First-principles data

barium lead oxide (BaPbO2) (No. 28) by revPBE+D3(BJ) => volume 20.6 Å³/atom
titanium iridium silicide (Ti3IrSi4) (No. 6), [100] axis strained uniaxially by -2.25% by DFT (r2SCAN) => volume 14.2 Å³/atom
Nb-Ru-Cu-Al compound NbRuCuAl (No. 47), (001)-plane biaxial strain: +1.6% by DFT (r2SCAN) => volume 14.8 Å³/atom
GeC (R-3m), at 6 GPa by PBE+D3 => volume 13.8 Å³/atom
Ti2N2O (No. 36), [100] axis strained uniaxially by -1% by DFT (PBE) => volume 16.7 Å³/atom
GeSi2N4 (No. 160), at p = 5 GPa by CHGNet 0.3.0 (machine-learned potential) => volume 8.9 Å³/atom
lead tin arsenide (PbSnAs2) (No. 160), at p = 2 GPa by PBE+D3(BJ) => volume 31.2 Å³/atom
scandium thallium sulfide (ScTlS2) (No. 194) by DFT (r2SCAN) => volume 23.2 Å³/atom
SiPb (No. 119) by DFT (PBE) => volume 24.7 Å³/atom
Al (Fm-3m) by DFT (PBE) => volume 16.5 Å³/atom; vs observed: volume 16.60 Å³/atom (diffraction)
B2 AlPt by DFT (LDA) => volume 14.1 Å³/atom
lanthanum ruthenium aluminum oxide (La2RuAlO6) (No. 123), at p = 1.5 GPa by DFT (PBEsol) => volume 11.3 Å³/atom
Li2SrTaNbS7 (No. 65) by MACE-MPA-0 (machine-learned potential) (remark: doubtful: it relaxed to a cell whose proportions differ from the given one's by over 8%) => volume 22.0 Å³/atom
hexagonal LaBr3 (No. 176) by PET-OMat-S (machine-learned potential) => volume 32.3 Å³/atom; vs observed: volume 30.98 Å³/atom (diffraction)
BaCoP2O7 (No. 2) by PBE+U => volume 13.7 Å³/atom; vs observed: volume 12.73 Å³/atom (diffraction)
ordered GaTe0.5Se0.5 (No. 156) by PBE+D3(BJ) => volume 27.2 Å³/atom
C14 Laves phase CaLi2 by PET-OMat-S (machine-learned potential) => volume 27.7 Å³/atom; vs observed: volume 28.97 Å³/atom (diffraction)
SiGe2C (No. 187) by DFT (PBE) => volume 16.1 Å³/atom
tantalum chromium vanadium nitride (TaCr2V2N5) (No. 160), at p = 4 GPa by MACE-MPA-0 (machine-learned potential) => volume 8.9 Å³/atom
gold gallium selenide (AuGaSe2) (No. 156) by MACE-MPA-0 (machine-learned potential) => volume 26.3 Å³/atom
ordered Ge0.5Si0.5O2 (No. 14), [100] axis strained uniaxially by +0.5% by PET-OMAD-S (machine-learned potential) => volume 8.6 Å³/atom
Cd2SeTe (R3m), +1.5% biaxial strain in the (0001) plane by r²SCAN+D4 => volume 32.2 Å³/atom
ordered AlSe0.5S0.5 (No. 160), at p = 4.5 GPa by r²SCAN+rVV10 => volume 21.1 Å³/atom
CdAs2O6 (P-31m) by PET-MAD-S 1.6+D3(BJ) (machine-learned potential) => volume 11.0 Å³/atom; vs observed: volume 10.91 Å³/atom (293 K, diffraction)
ZnAl (Fd-3m) by DFT (r2SCAN) (remark: doubtful) => volume 15.8 Å³/atom
niobium oxide (NbO2) (No. 141), (001)-plane biaxial strain: -0.5% by SevenNet-l3i5 (machine-learned potential) => volume 12.4 Å³/atom; vs observed: unstrained NbO2 (I41/a): volume 11.72 Å³/atom (diffraction)
titanium nickel silicide (Ti3NiSi8) (No. 221) by MACE-MPA-0 (machine-learned potential) => volume 16.4 Å³/atom
zirconium titanium molybdenum silicide (ZrTi2MoSi8) (No. 21), [001] axis strained uniaxially by -1.2% by DFT (PBE) => volume 14.5 Å³/atom
strontium copper antimonide (SrCuSb) (No. 194), (0001)-plane biaxial strain: +2% by PET-MAD-S 1.6 (machine-learned potential) => volume 26.8 Å³/atom
ordered AlP0.5Sb0.5 (No. 123), at p = 3 GPa by r²SCAN+D3(BJ) => volume 19.0 Å³/atom
InP (R-3m) by SevenNet-0 (machine-learned potential) => volume 26.8 Å³/atom; vs observed: InP (F-43m): volume 25.41 Å³/atom (diffraction)
Mo-Ag compound MoAg (No. 65), (100)-plane biaxial strain: -1.6% by DFT (PBE) => volume 16.3 Å³/atom